Crystal	Space group	System	Method	Remark	Result	observed
SiO2	I41/amd, No. 141	-	PET-MAD-S 1.6 (machine-learned potential)	-	c44 173.4 GPa	-
tungsten chromium oxide WCrO6	P4mm, No. 99	-	PET-OMAD-S (machine-learned potential)	without LO-TO splitting	ω_max(Γ) 1033 1/cm	-
titanium aluminum oxide Ti2AlO4	Fd-3m, No. 227	P = 9 GPa	GGA-PBEsol	-	calculated E_gap 0.00 eV	-
ordered Sn0.75Si0.25C	P-43m, No. 215	-	PBE+D3	-	lowest zone-centre optic mode frequency (negative when imaginary) 142.2 1/cm	-
CoNi3Ag2Sn2	Pm	-	GGA-PBEsol	-	ΔHf 0.09 eV/atom	-
Sc3BSn	Pm-3m, No. 221	-	MS2	-	volume per atom 20.2 Å³ per atom	volume = 19.10 Å³/atom (diffraction)
VSiC2	P3m1, No. 156	-	PET-MAD-S 1.6 (machine-learned potential)	-	c44 92.31 GPa; Poisson's ratio (Voigt–Reuss–Hill average) 0.271; polycrystalline longitudinal sound velocity 9.676 km s⁻¹; aggregate shear-wave velocity VS 5.423 km s⁻¹; ΘD (elastic) 810.9 K	-
strontium titanium oxide SrTiO3	Imma, No. 74	-	GGA-PBE	-	calculated E_gap 1.88 eV	SrTiO3 (Pm-3m): band gap = 3.2 eV (powder, photoelectrochemical photocurrent spectrum)
calcium tin zirconium oxide CaSnZr2O6	Pmm2, No. 25	-	DFT-LDA	doubtful: it includes the strain energy of another functional's geometry	ΔHf -3.17 eV/atom	-
intermetallic Fe2MnPt3Ni2	Cmmm, No. 65	-	WC	-	average DOS within approximately ±0.2 eV of the Fermi level 0.934 states/eV per atom; spin polarization near the Fermi level -28.43 %; max. atomic spin moment ms 3.146 μ_B	-
ordered W0.5Mo0.5O3	I4/mmm, No. 139	(100) in-plane biaxial strain of +1.5%	HSE06@PBE	-	calculated minimum vertical band gap 1.895 eV	-
Tl2SnSe3	P-1	-	mBJ	-	CBM effective mass 0.37 m₀	-